Young's modulus: calculated and measured

### coesite (SiO2) (C2/c)
| source | value | notes |
|---|---|---|
| DFT (r2SCAN) | 156 GPa | calculated |
| r²SCAN+rVV10 | 156 GPa | calculated |
| DFT (PBEsol) | 140 GPa | calculated |
| measured | 157.06 GPa | coesite, 298 K, isotropic aggregate average from single-crystal elastic constants |

### rutile SnO2 (P42/mnm)
| source | value | notes |
|---|---|---|
| DFT (r2SCAN) | 255 GPa | calculated |
| DFT (PBEsol) | 228.2 GPa | calculated |
| BEEF-vdW | 216 GPa | calculated |
| DFT (PBE) | 216.6 GPa | calculated |
| DFT (LDA) | 239.5 GPa | calculated |
| hybrid DFT (HSE06) | 260 GPa | calculated |
| revPBE+D3 | 217 GPa | calculated |
| PBE0 | 262 GPa | calculated |
| measured | 263 GPa | 298 K |
| measured | 236 GPa | 298 K |
| measured | 230 GPa | typical, dense ceramic |
| measured | 262 GPa | single crystal, Voigt-Reuss-Hill average of ultrasonic elastic constants |

### bcc Nb
| source | value | notes |
|---|---|---|
| DFT (r2SCAN) | 69 GPa | calculated |
| RPBE | 77.4 GPa | calculated |
| DFT (PBE) | 78.6 GPa | calculated |
| optB88-vdW | 48.72 GPa | calculated |
| DFT (LDA) | 66.9 GPa | calculated |
| DFT (PBEsol) | 86.57 GPa | calculated |
| vdW-DF-cx | 77 GPa | calculated |
| AM05 | 88.6 GPa | calculated |
| measured | 104 GPa | bcc, polycrystal, 298 K, commercial purity |

### Cu2Sb (P4/nmm)
| source | value | notes |
|---|---|---|
| DFT (PBEsol) | 108 GPa | calculated |
| r²SCAN+rVV10 | 114 GPa | calculated |
| PET-OMAD-S (machine-learned potential) | 94.37 GPa | calculated |
| DFT (r2SCAN) | 107 GPa | calculated |
| measured | 101 GPa | intermetallic grain in 70Bi-20Sb-10Cu solder, nanoindentation |

### α-Sm (R-3m)
| source | value | notes |
|---|---|---|
| DFT (r2SCAN) | 55 GPa | calculated |
| measured | 49.7 GPa | CRC handbook value |
| measured | 50 GPa | rhombohedral |

### AlB2-type ScB2
| source | value | notes |
|---|---|---|
| DFT (LDA) | 477.7 GPa | calculated |
| DFT (r2SCAN) | 455 GPa | calculated |
| DFT (PBEsol) | 455.3 GPa | calculated |
| optB88-vdW | 433 GPa | calculated |
| PBE0 | 471 GPa | calculated |
| AM05 | 461 GPa | calculated |
| BLYP | 404 GPa | calculated |
| DFT (PBE) | 437 GPa | calculated |
| measured | 480 GPa | experiment quoted from Levchenko et al. |

### SiO2 (Pnma)
| source | value | notes |
|---|---|---|
| DFT (r2SCAN) | 362 GPa | calculated |
| measured | 53.9 GPa | MFI zeolite, single crystal, microporous zeolite, nanoindentation |

### orthorhombic cordierite Mg2Al4Si5O18
| source | value | notes |
|---|---|---|
| DFT (r2SCAN) | 144 GPa | calculated |
| measured | 132 GPa | cordierite |
| measured | 120 GPa | cordierite, ceramic |
| measured | 139 GPa | cordierite, ceramic |
| measured | 130 GPa | cordierite, ceramic |

### SrCuSb (P63/mmc)
| source | value | notes |
|---|---|---|
| DFT (PBEsol) | 89.67 GPa | calculated |
| DFT (r2SCAN) | 92 GPa | calculated |
| PET-OMat-S (machine-learned potential) | 77.2 GPa | calculated |
| r²SCAN+rVV10 | 96.6 GPa | calculated |
| measured | 85 GPa | polycrystal, 99% dense, 295 K, sing-around ultrasonics |

### Li2Si2O5 (Ccc2)
| source | value | notes |
|---|---|---|
| r²SCAN+rVV10 | 130 GPa | calculated |
| DFT (r2SCAN) | 130 GPa | calculated |
| measured | 122 GPa | polycrystal, 295 K, ultrasonic resonance |

### L21 Cu2MnAl
| source | value | notes |
|---|---|---|
| DFT (PBEsol) | 135 GPa | calculated |
| DFT (r2SCAN) | 142 GPa | calculated |
| measured | 132.2 GPa | 300 K, Hill average of the elastic constants measured by Michelutti et al. |

### high quartz (SiO2)
| source | value | notes |
|---|---|---|
| DFT (PBE) | 82.79 GPa | calculated |
| MACE-MPA-0 (machine-learned potential) | 98.95 GPa | calculated |
| BKS (force field) | 68.53 GPa | calculated |
| SevenNet-0 (machine-learned potential) | 92.27 GPa | calculated |
| rev-vdW-DF2 | 130 GPa | calculated |
| CHGNet 0.3.0 (machine-learned potential) | 91.36 GPa | calculated |
| measured | 99.1 GPa | beta quartz |